DFT results

compound; symmetry; system; theory; remark; result; expt.
C4Ti3Zr; Pm-3m; -; PET-OMAD-S (machine-learned potential); -; "isotropic shear modulus μ (Hill approximation) 142.8 GPa; VRH Young's modulus 354.5 GPa; maximum phonon frequency at Γ (simulation cell) 665.4 1/cm; mixing enthalpy with respect to Fm-3m ZrC and Fm-3m TiC 81.65 meV per atom; Poisson's ratio (Voigt–Reuss–Hill average) 0.241; longitudinal wave speed cL in a polycrystal 8.747 km s⁻¹"; -
B2NAs; P-4m2; -1% biaxial strain in the (100) plane; GFN1-xTB (tight binding); -; average volume per atom 9.4 Å³ per atom; -
GaN2Sc; P3m1; -; DFT-PBE; -; K0 151 GPa; -
As3BiMg6; Cm; -; PET-OMAD-S (machine-learned potential); -; K0 45 GPa; -
CdKP; P4/nmm; -; DFT-PBEsol; -; K0 33 GPa; -
CrW3; Fm-3m; -; DFT-PBEsol; -; computed band gap 0.00 eV; -
HfWVC3; P3m1; -; revPBE; doubtful: it includes the strain energy of another functional's geometry; E_f -0.41 eV/atom; -
otavite (cadmium carbonate); -; -0.75% uniaxial strain along [0001]; DFT-PBEsol; without LO-TO splitting; highest-frequency Γ mode without LO–TO splitting 1390 1/cm; unstrained CdCO3 (R-3c): highest zone-centre phonon = 1393 cm⁻¹ (powder, Raman at ambient conditions)
AsB2Sb; P-4m2; at 4 GPa; DFT-PBEsol; -; "frequency of the lowest Γ-point optical mode (negative values denote imaginary frequencies) 152.6 1/cm; Tr(κL)/3 at 300 K 313.0 W/(m K); phonon thermal conductivity perpendicular to the c-axis at 300 K 360.1 W/(m K); lattice thermal conductivity in the c direction at 300 K 218.8 W/(m K); Tr(κL)/3 at 300 K with zero isotopic mass variance 399.2 W/(m K)"; -
As3Na; R-3m; -; DFT-r2SCAN; -; average volume per atom 35.0 Å³ per atom; -
Ta2RuAl5; P4/mmm; -; DFT-PBEsol; -; average volume per atom 15.4 Å³ per atom; -
chalcopyrite lithium aluminum telluride; -; -; DFT (LDA); -; E_f -0.68 eV/atom; -